First-principles data

[r2SCAN] hcp Hf: inverse absorption coefficient α⁻¹ at 30.4 nm from time-dependent density functional theory = 5.7 nm, inverse absorption coefficient α⁻¹ at 58.4 nm from time-dependent density functional theory = 46.2 nm, reflectivity at 30.4 nm (TDDFT) = 4.68 %, reflectivity at 58.4 nm (TDDFT) = 4.11 %
[r2SCAN+rVV10] tetragonal Gd5Ni2Sb in I4/mcm: theoretical energy gap = 0.00 eV
[harmonic phonons in HSE06 (as a correction to r2SCAN's)] ilmenite-type GeMgO3, element: O: one-dimensional root-mean-square displacement of oxygen at 0 K (HSE06) = 0.0494 angstrom, one-dimensional root-mean-square displacement of oxygen at 298 K (HSE06) = 0.064 angstrom
[r2SCAN, with independent particles] Y5Pd2In4 in Pbam: thin-film extinction coefficient (k) at λ = 193 nm = 2.00, index of refraction of the film at 193 nm = 1.12, film thickness required to reach an optical density of 3 at 193 nm = 56 nm
[DD-RSH-CAM with spin-orbit coupling] rhombohedral AlGeTe in R-3m: offset of the lowest direct gap above the band gap calculated with DD-RSH-CAM = 0.00 eV
[PBE0] zircon (O4SiZr) (remark: without LO-TO splitting): ω_max(Γ) = 1018 cm⁻¹; vs expt.: highest zone-centre phonon = 1008 cm⁻¹ (zircon, tetragonal, Raman spectroscopy)
[r2SCAN] zeta-C3Ta4 in R-3m: shear elastic modulus = 189 GPa, modulus of elasticity = 469 GPa
[r2SCAN+rVV10] rhombohedral C3NY8 in R-3m: net magnetic moment μ = 0.11 μ_B/atom